Q: What does DFT (r2SCAN) give for ZnPdRuMg2 [Imm2]?
A: The mass density is 6.376 g/cm^3, the ⟨d_NN⟩ is 2.580 Å, the a-axis length is 3.695 Å, the lattice parameter b is 7.631 Å, the lattice parameter c is 5.938 Å and the mean Mg-site bond distance (CN = 15) is 3.104 Å.

Q: What does r2SCAN-L give for Y2Cu2In [P4/mbm]?
A: The calculated energy band gap is 0.00 eV.

Q: What does DFT (PBEsol) give for Ti2CoO4 [Fd-3m] (remark: doubtful)?
A: The enthalpy of formation is -2.34 eV/atom.

Q: What does GFN1-xTB (tight binding) give for Bi2Te3 [C2/m] (at 2 GPa)?
A: The volume per atom is 27.0 Å³ per atom.
When Bi2Te3 (R-3m) at ambient pressure is measured, the volume is 33.87 Å³/atom (diffraction).